{"compound": "Ba2CaMoO6", "space_group": "Fm-3m", "method": "DFT (PBEsol)", "ν (Hill average)": 0.269, "vL (polycrystal) [km/s]": 6.073, "polycrystalline transverse sound velocity [km/s]": 3.417, "Debye temperature from elastic wave velocities [K]": 462.7}
{"compound": "Y2CdSe4", "space_group": "Fd-3m", "system": "at 1.5 gigapascals", "method": "DFT-LDA", "hole effective mass mh* harmonically averaged over directions [m_0]": 0.284}
{"compound": "Sr2H2ClBr", "space_group": "P4mm", "system": "ε_[100] = +1.6%, uniaxial", "method": "HSE06@PBE", "calculated lowest direct band-gap energy E_dir [eV]": 5.038}
{"compound": "wurtzite BN", "method": "DFT (PBEsol)", "ε∞ (isotropic average)": 4.657, "isotropically averaged refractive index n(λ → ∞)": 2.158, "signed birefringence (nε − nω)": 0.039, "observed": "BN (hexagonal layered (hBN), P63/mmc): size of the birefringence 0.9 (single crystal, at 250 nm, optically negative, imaging spectroscopic ellipsometry); BN (zinc blende, F-43m): refractive index 2.1 (300 K, infrared); BN (zincblende, F-43m): electronic permittivity 4.5"}
{"compound": "NaMn2InTe4", "space_group": "I-42m", "method": "DFT (PBE)", "density [g/cm³]": 4.569, "average nearest-neighbour interatomic distance [Å]": 2.772, "unit cell dimension a [Å]": 6.606, "c-axis lattice parameter [Å]": 12.62, "average Na-site bond length (4 nearest neighbors) [Å]": 3.027}
{"compound": "Cs2AgInCl6", "space_group": "Fm-3m", "system": "on the lattice of Cs2AgInBr6", "method": "r²SCAN+D3(BJ)+SOC", "calculated band gap Eg [eV]": 1.86}
{"compound": "KLaZr2O6", "space_group": "Pmm2", "method": "SevenNet-0 (machine-learned potential)", "remark": "without LO-TO splitting", "ω_max(Γ) [cm-1]": 728}
{"compound": "BiSbS3", "space_group": "C2", "method": "r²SCAN+D4", "volume per atom [Å3/atom]": 26.2}
{"compound": "δ-TiN", "method": "DFT-LDA", "volume per atom [Å3/atom]": 9.2, "observed": "volume 9.49 Å³/atom (diffraction)"}
{"compound": "TiMoS4", "space_group": "P-6m2", "system": "+1.5% biaxial strain in the (0001) plane", "method": "GFN1-xTB (tight binding)", "remark": "doubtful: it relaxed to a cell whose proportions differ from the given one's by over 8%", "volume per atom [Å3/atom]": 18.0}
{"compound": "AgInPCl", "space_group": "P3m1", "system": "(10-10) plane strained biaxially by +3%", "method": "DFT (PBE)", "wavenumber of the lowest-lying optical phonon at the Brillouin zone centre (negative if imaginary) [cm-1]": 17.29}
{"compound": "BaY2MnO5", "space_group": "Immm", "method": "LDA+U", "calculated band gap Eg [eV]": 0.00}
{"compound": "Pt4SSe4Te3", "space_group": "P3m1", "system": "+0.75% biaxial strain in the (0001) plane", "method": "PBE+D3(BJ)", "out-of-plane strain normal to (0001) [%]": -0.911}
{"compound": "MgPb3", "space_group": "Pm-3m", "method": "DFT (PBEsol)", "remark": "doubtful", "density of states N(E) averaged over approximately EF ± 0.2 eV [states/eV per atom]": 0.323}
{"compound": "Ni-diopside (CaNiSi2O6)", "system": "ε_[001] = -2%, uniaxial", "method": "MACE-MPA-0 (machine-learned potential)", "E_strain [meV per atom]": 2.333, "uniaxial stress σ (positive in tension) [GPa]": -3.263}
{"compound": "MoS2", "system": "two-dimensional structure, uniaxial Δa/a0 = +0.75%, with a the shortest lattice vector", "method": "DFT (PBEsol)", "IP [eV]": 5.99}
{"compound": "sphalerite ZnTe", "method": "DFT (PBEsol)", "remark": "doubtful", "ε∞ (isotropic average)": 9.095, "observed": "electronic permittivity 7.3 (zincblende)"}
{"compound": "GaB2Sb3", "space_group": "P3m1", "method": "RPBE", "volume per atom [Å3/atom]": 22.9}
{"compound": "cubic BaFeO3", "method": "r2SCAN meta-GGA", "density of states N(E) averaged over approximately EF ± 0.2 eV [states/eV per atom]": 0.131, "spin polarisation in the vicinity of the Fermi level [%]": 71.10, "largest atomic spin magnetic moment [μB]": 3.454}
{"compound": "Rh5B4", "space_group": "P63/mmc", "system": "ε_[11-20] = -1%, uniaxial", "method": "r2SCAN meta-GGA", "remark": "doubtful", "density of states N(E) averaged over approximately EF ± 0.4 eV [states/eV per atom]": 0.313}
{"compound": "ZnTeCl", "space_group": "P21/m", "method": "r²SCAN+rVV10", "remark": "doubtful", "density of states N(E) averaged over approximately EF ± 0.2 eV [states/eV per atom]": 0.138}
{"compound": "Hf3NbO8", "space_group": "Pmm2", "method": "DFT (PBEsol)", "remark": "doubtful", "density of states N(E) averaged over approximately EF ± 0.4 eV [states/eV per atom]": 0.307}
{"compound": "Al2PAs", "space_group": "R3m", "method": "r²SCAN+D3(BJ)", "wavenumber of the lowest-lying optical phonon at the Brillouin zone centre (negative if imaginary) [cm-1]": 67.92}
{"compound": "alpha-GaPO4", "space_group": "P3121", "system": "+2.4% biaxial strain in the (0001) plane", "method": "DFT-LDA", "out-of-plane strain normal to (0001) [%]": -1.118}
{"compound": "FeSe", "system": "two-dimensional structure, biaxially strained in plane by -0.8%", "method": "DFT (PBE)", "remark": "doubtful", "density of states N(E) averaged over approximately EF ± 0.2 eV [states/eV per atom]": 0.700, "E_strain [meV per atom]": 1.236, "mean in-plane 2D stress (positive = tensile) [N/m]": -0.646}
{"compound": "Ge2CO6", "space_group": "C2", "system": "constrained to the Si2CO6 lattice", "method": "PBE+rVV10L", "calculated lowest direct band-gap energy E_dir [eV]": 4.023}
{"compound": "rhombohedral FeF3", "space_group": "R-3c", "method": "DFT (PBE)", "remark": "not the ground state", "density [g/cm³]": 3.457, "average nearest-neighbour interatomic distance [Å]": 1.963, "unit cell dimension a [Å]": 5.258, "c-axis lattice parameter [Å]": 13.58, "average Fe-site bond length (6 nearest neighbors) [Å]": 1.963, "observed": "density 3.52 g/cm³ (D0_12), a = 5.21, c = 13.32 Å (VF3 type)"}
{"compound": "W2MoV3Si3", "space_group": "I4mm", "method": "MS2", "calculated band gap Eg [eV]": 0.00}
{"compound": "Na2H3CO4F", "space_group": "P21/m", "system": "(010) plane strained biaxially by -2%", "method": "DFT (PBEsol)", "E_strain [meV per atom]": 3.039, "mean in-plane stress σ∥ (positive = tensile) [GPa]": -2.351}
{"compound": "CsInNb2O7", "space_group": "P4/mmm", "system": "constrained to the CsLaNb2O7 lattice", "method": "DFT (PBE)", "remark": "doubtful: so small a gap may close between the k-points", "calculated band gap Eg [eV]": 0.03}
{"compound": "ordered NbW0.5Mo0.5", "space_group": "Cmm2", "system": "ε_[100] = -0.8%, uniaxial", "method": "PET-MAD-S 1.6 (machine-learned potential)", "volume per atom [Å3/atom]": 16.9}
{"compound": "ordered Mg0.5Zn0.5Se0.25Te0.75", "space_group": "Fmm2", "system": "ε_[100] = -1.5%, uniaxial", "method": "r2SCAN meta-GGA", "longest Zn bond length in the first coordination shell [Å]": 2.666, "avg. transverse strain εT [%]": 0.416}